| crystal | symmetry | case | method | remark | result | measured |
|---|---|---|---|---|---|---|
| orthorhombic BaEu₂ZnO₅ | Pnma | - | HSE06 hybrid DFT | - | optical permittivity ε_opt 4.19 | - |
| alpha-Cd₃P₂ | P4₂/nmc | - | BLYP | - | atomic volume 26.4 Å³/atom | Cd3P2 (Pn-3m): volume 22.25 Å³/atom (diffraction) |
| B1 NaH | - | - | DFT-LDA | - | atomic volume 12.9 Å³/atom | volume 14.53 Å³/atom (diffraction) |
| hcp Y | - | - | vdW-DF3-opt2 | - | magnetic moment 0.00 Bohr magnetons per atom | - |
| monoclinic CsSbSe₂ | P2₁/c | - | optB86b-vdW | - | E_form -0.74 eV atom⁻¹ | - |
| β-BeI₂ | - | - | RPBE | it relaxed far from the starting structure | lattice parameter along the a axis 14.047 angstrom; length of lattice vector c 21.576 angstrom | a = 12.19, c = 21.325 Å (diffraction) |
| YAP (YAlO₃) | - | - | r2SCANh | - | atomic volume 10.1 Å³/atom | YAlO3 (P63/mmc): volume 12.34 Å³/atom (diffraction) |
| orpiment (As₂S₃) | - | - | r2SCAN meta-GGA | - | longitudinal sound velocity 2.86 km s⁻¹; shear-wave speed 1.67 km s⁻¹; Debye temperature TD 162 K | As2S3 (amorphous): longitudinal speed of sound 2.6 km/s (298 K), transverse speed of sound 1.49 km/s (290 K), Debye temperature 165 K (low-temperature limit) |
| orthorhombic CsTmZnTe₃ | Cmcm | - | LAK | 4f levels left out | calculated VBM–CBM gap 1.89 eV | - |
| zinc-blende BP | F4̄3m | - | optB88-vdW | - | G_iso 162 GPa; isotropic modulus of elasticity E 364 GPa; Poisson's ratio (polycrystalline average) 0.123; elastic constant C11 339 GPa; elastic constant C12 71.9 GPa; elastic constant C13 71.9 GPa | shear modulus 136 GPa, Young's modulus 324 GPa, Poisson's ratio 0.19, C11 354 GPa (single crystal, picosecond interferometry at room temperature), C12 100 GPa (293 K) |
| CsPbI2Br | Pnma | on the r2SCAN+rVV10 structure | HSE06 hybrid DFT | - | calculated VBM–CBM gap 2.40 eV | - |
| ZnAs | Pbca | - | r2SCAN meta-GGA | - | lattice parameter along the a axis 5.679 angstrom; lattice constant b 7.238 angstrom; length of lattice vector c 7.564 angstrom | a = 5.679, b = 7.277, c = 7.559 Å (powder, X-ray diffraction, on the paper's own axes) |
| Tl6SI4 | P4/mnc | - | revPBE+D3 | - | E_form -0.58 eV atom⁻¹ | formation enthalpy -0.5607 eV/atom (298 K, EMF) |
| zircon-type YCrO₄ | - | - | B3LYP | - | B0 128 GPa | bulk modulus 136 GPa (zircon, powder, 300 K, high-pressure XRD) |
| orthorhombic Sm₄GaSbS₉ | Aea2 | on the r2SCAN structure | r2SCAN with independent particles and HSE06's gap, where absorption reaches 1 per μm | by direct transitions alone, 0.09 eV above the indirect gap; 4f levels left out | calculated optical (excitonic) gap 3.17 eV | band gap 2.23 eV (orthorhombic) |
| NaCl-type SrO | - | - | revTPSS | - | atomic volume 17.3 Å³/atom | volume 17.01 Å³/atom (diffraction) |